First-principles data

When CaCuOS (Pmmm, no. 47) is calculated with DFT-PBEsol, the average vF is 5.678 10⁵ m/s.

When TiO₂ (Pnma, no. 62) (-4.5% biaxial strain in the (001) plane) is calculated with HSEsol, the calculated minimum direct band gap is 4.566 eV. When unstrained TiO2 (anatase, I41/amd) is measured, the smallest direct gap is 3.5 eV.

When zinc-blende InP (F-43m) is calculated with GW (G0W0@PBE), the calculated bandgap energy is 1.02 eV. Experiment gives it a band gap of 1.34 eV (zinc blende, 300 K).

We ran HSE06@PBE on GaBNP (P-6m2) (+0.5% biaxial strain in the (0001) plane) and found that its calculated bandgap energy is 1.36 eV.

We ran DFT-PBE on TiCu (R-3m, no. 166) and found that its E_f is 0.11 eV/atom. When TiCu (P4/nmm) is measured, the formation enthalpy is -19.2 kJ/mol, or -0.0995 eV/atom (powder, high-temperature calorimetry).

We ran PET-OMat-S (machine-learned potential) on AlBNAs (R3m, no. 160) and found that its K0 is 143 GPa.

We ran PET-OMat-S+D3(BJ) (machine-learned potential) on wurtzite BN and found that its G_VRH is 387.4 GPa, its Hill Young's modulus EH is 866.5 GPa, its elastic tensor component C11 is 942.7 GPa, its elastic tensor component C12 is 157.6 GPa, its elastic tensor component C13 is 32.04 GPa and its elastic tensor component C33 is 1075 GPa. Experimentally, BN (hexagonal, P63/mmc) has a Young's modulus of 33.9 GPa (ceramic, 296 K, hot-pressed, anisotropic, perpendicular direction). Experimentally, BN (zincblende, F-43m) has a shear modulus of 410 GPa (ceramic, resonance ultrasound spectroscopy with micromechanics correction).

We ran DFT-PBE on La₄NiOS₆ (P6₃mc, no. 186) (remark: without LO-TO splitting) and found that its highest phonon wavenumber at q = 0 (without LO–TO splitting) is 361 cm⁻¹.